Simulation summary

According to r2SCAN meta-GGA, NaAcAu2 (space group Fm-3m) has a calculated energy gap of 0.0 eV.
At the r²SCAN+rVV10 level, Tl2S (space group R3) shows a calculated energy gap of 1.2 eV. When it is measured, the band gap is 1.12 eV (anti-CdI2-type superstructure, optical absorption).
According to r²SCAN+rVV10, trigonal MgZn4Se5 (space group P3m1, No. 156) has a calculated energy gap of 2.0 eV.
At the DD-RSH-CAM level, monoclinic NaV3O8 (space group P2_1/m, No. 11) shows a calculated energy gap of 5.0 eV.
According to r²SCAN+U+rVV10, triclinic Pb2Bi2NiTi3O12 (space group P1, No. 1) has a calculated energy gap of 2.7 eV.
At the r2SCAN meta-GGA level, hexagonal Mg2Ta3WN6 (space group P6_3/mcm, No. 193) shows a calculated energy gap of 0.0 eV.
At the HSE06 hybrid DFT level, triclinic Cu3(AsO4)2 (space group P-1, No. 2) shows a calculated energy gap of 3.9 eV.
At the HSE06 hybrid DFT level, rhombohedral NaDySe2 (space group R-3m, No. 166) (remark: 4f levels left out) shows a calculated energy gap of 2.6 eV.
According to r2SCAN meta-GGA, epsilon-Cu3Sn (space group Pmmn) has a calculated energy gap of 0.0 eV. As measured, Cu3Sn (Cmcm) has a band gap of 0 eV (metallic, no gap).
At the r²SCAN+U+rVV10 level, orthorhombic SrMn2F6 (space group Pnma, No. 62) shows a calculated energy gap of 4.0 eV.
According to HSE06 hybrid DFT, tetragonal Mg3CdTe4 (space group P-4m2, No. 115) has a calculated energy gap of 2.8 eV. Experiment gives Mg3CdTe4 (alloy, F-43m) a band gap of 2.8 eV (film).
According to HSE06 hybrid DFT, monoclinic Ag16Sn7WTe16Se8 (space group Pm, No. 6) has a calculated energy gap of 0.5 eV.